First-principles data

As measured, AuAl2 (Fm-3m) has a volume of 18.00 Å³/atom (diffraction).
Task: estimate the DFT-PBE result for fluorite-type purple gold.
Answer: volume per atom 18.5 Å³ per atom

Task: estimate the SCAN result for MoNb5N6 [Cmmm].
Answer: volume per atom 10.8 Å³ per atom

Measurements on KSbSe2 (P-1) find a volume of 30.48 Å³/atom (diffraction).
Task: estimate the DFT-PBE result for KSbSe2 [P2/c].
Answer: volume per atom 34.6 Å³ per atom

Task: estimate the PET-OMAD-S (machine-learned potential) result for WS3 [Pm-3m] (-1.2% biaxial strain in the (111) plane).
Answer: volume per atom 24.8 Å³ per atom